Simulation summary

formula, space group, system, method, remark, result, observed
cubic Ni₄SiGeO₈, "F4̄3m, No. 216", (001) in-plane biaxial strain of -1.5%, LDA, -, largest on-site spin moment 1.530 μB, -
trigonal SiGe, "P3m1, No. 156", -, PBE, -, formation energy per atom 0.04 eV atom⁻¹, -
chalcopyrite-type ZnGeP₂, -, (001) in-plane biaxial strain of -3%, PET-MAD-S 1.6 (machine-learned potential), -, atomic volume 19.3 Å^3/atom, unstrained ZnGeP2 (I-42d): volume 20.05 Å³/atom (diffraction)
hexagonal SbNbS₄, "P6̄m2, No. 187", -, PBE, -, electronic DOS in a window of about ±0.2 eV centered on the Fermi energy 0.681 states/eV per atom, -
trigonal ReSSe, "P3̄m1, No. 164", -, PW91, -, electronic DOS in a window of about ±0.2 eV centered on the Fermi energy 0.655 states/eV per atom, -
V2Mo2Ge3Si5, Amm2, -, PBEsol, -, atomic volume 13.5 Å^3/atom, -
hexagonal MoNbSe₄, "P6̄m2, No. 187", external pressure of 2 GPa, PBE+D3(BJ), -, a-axis length 3.322 Å; unit-cell parameter c 12.31 Å; D_calc 7.125 g/cm³; mean nearest-neighbour distance 2.549 Å; shortest Se–neighbor distance in the first coordination shell 2.529 Å; longest center-to-vertex distance in the Se coordination polyhedron 2.568 Å, -
trigonal SnO₂, "P3₂21, No. 154", -, PBE, -, formation energy per atom -1.25 eV atom⁻¹, "SnO2 (tetragonal, P42/mnm): formation enthalpy -580.7 kJ/mol (298 K)"
trigonal BaCd₂CSe, "P3m1, No. 156", -, PBE0, -, computed energy band gap 1.23 eV, -
rock-salt ZrN, Fm-3m, -, WC, -, atomic volume 11.8 Å^3/atom, volume 11.99 Å³/atom (diffraction)
orthorhombic AlCu, "Pmmn, No. 59", "(010) biaxial strain, ε∥ = +3.6%, ε⊥ = 0", PBE, -, lowest q = 0 optical phonon frequency ν_opt (minus sign if imaginary) 103.9 cm^-1, -
rhombohedral BaNi₂Sb₂O₈, "R3, No. 146", -, TPSS, -, net magnetic moment μ 0.00 μ_B/atom, -
NiAs-type FeTe, -, -, PBE, -, atomic volume 18.7 Å^3/atom, volume 17.67 Å³/atom (diffraction)
fergusonite LaNbO4, C2/c, -0.5% biaxial strain in the (010) plane, MACE-MPA-0 (machine-learned potential), -, atomic volume 14.3 Å^3/atom, unstrained LaNbO4 (C2/c): volume 13.95 Å³/atom (diffraction)
trigonal Na₂VOF₅, "P3₁, No. 144", -, PBE+U, -, formation energy per atom -2.90 eV atom⁻¹, -
monoclinic In₃Cu₅O₄, "Cm, No. 8", -, PBE+D3(BJ), doubtful, electronic DOS in a window of about ±0.4 eV centered on the Fermi energy 0.198 states/eV per atom, -
Sb₂Te₃, -, nanosheet, LAK, -, ionization energy 4.75 eV, -
BAs, P3m1, -, rev-vdW-DF2, -, atomic volume 18.3 Å^3/atom, BAs (F-43m): volume 13.63 Å³/atom (diffraction)
trigonal In₂PSb, "P3m1, No. 156", -, PBE, -, a-axis length 4.439 Å; unit-cell parameter c 7.332 Å; D_calc 5.073 g/cm³; mean nearest-neighbour distance 2.662 Å, -
alpha-WO₃, "P4/ncc, No. 130", uniaxial strain ∥ [110]: -3%, PBEsol, doubtful, effective mass of electrons 0.30 m0, "unstrained WO3 (P21/c): electron mass 0.9 m_e (298 K, approximate value)"
orthorhombic SiGe₇, "Amm2, No. 38", shear strain of +1.2% between the [100] and [010] directions, r2SCAN, -, computed energy band gap 0.32 eV, -
monoclinic HfO₂, "C2/m, No. 12", -, r2SCAN, doubtful: it includes the strain energy of another functional's geometry, formation energy per atom -3.85 eV atom⁻¹, "HfO2 (phase not stated): formation enthalpy -1094 kJ/mol, or -3.78 eV/atom"
orthorhombic NiPt₃Pd₂Au₂, "Fmm2, No. 42", (010) in-plane biaxial strain of +0.75%, PBE, -, a-axis length 5.577 Å; lattice parameter b 9.330 Å; unit-cell parameter c 9.710 Å; D_calc 16.44 g/cm³; mean nearest-neighbour distance 2.754 Å; shortest Ni–neighbor distance in the first coordination shell 2.712 Å, -
monoclinic YTaS₄, "C2/c, No. 15", -, r2SCAN, -, formation energy per atom -1.58 eV atom⁻¹, -
rock-salt PbSe, Fm-3m, -, PW91, -, Voigt–Reuss–Hill shear modulus 26.94 GPa; Hill-averaged Young's modulus 67.82 GPa; C11 118.2 GPa; C12 11.24 GPa; C44 16.37 GPa, "shear modulus 25.3 GPa (300 K, ultrasonic pulse-echo), Young's modulus 66.9 GPa (clausthalite), C11 124 GPa (cubic), C12 19.3 GPa (300 K), C44 15.9 GPa (rock salt, 298 K)"
4H-SiC, P63mc, +1.6% biaxial strain in the (11-20) plane, PBEsol, -, mh* (harmonic average over directions) 0.661 m0; E_strain 8.190 meV atom⁻¹; ⟨σ∥⟩ (tension positive) 8.430 GPa, "unstrained SiC (4H, P63mc): hole mass 1 m_e (density-of-states)"
trigonal Al₃P₂As, "P3m1, No. 156", uniaxial strain ∥ [0001]: +0.5%, GFN1-xTB (tight binding), -, "E_strain 0.192 meV atom⁻¹; σ (uniaxial, tension positive) 0.565 GPa", -
tetragonal W₃MoO₁₂, "P4/mmm, No. 123", (001) in-plane biaxial strain of +0.5%, PBEsol, -, a-axis length 7.644 Å; unit-cell parameter c 3.800 Å; D_calc 6.278 g/cm³; mean nearest-neighbour distance 1.904 Å; shortest W–neighbor distance in the first coordination shell 1.900 Å; longest center-to-vertex distance in the W coordination polyhedron 1.916 Å, -
monoclinic MoSTe, "Cm, No. 8", uniaxial strain ∥ [001]: +4.5%, PBE0@PBE, -, computed minimum direct band gap 1.952 eV, -
L12 Fe₃Pd, -, external pressure of 3 GPa, EAM (force field), -, atomic volume 12.4 Å^3/atom, Fe3Pd (Pm-3m) at ambient pressure: volume 13.91 Å³/atom (diffraction)
rhombohedral AlGaO₃, "R3c, No. 161", -, GW (G₀W₀@PBE), -, computed minimum direct band gap 6.245 eV, "AlGaO3 (alloy, R-3c): band gap 6.45 eV (film, XPS energy-loss onset)"
monoclinic InAl₃O₆, "Cm, No. 8", -, BLYP, -, effective mass of electrons 0.34 m0, -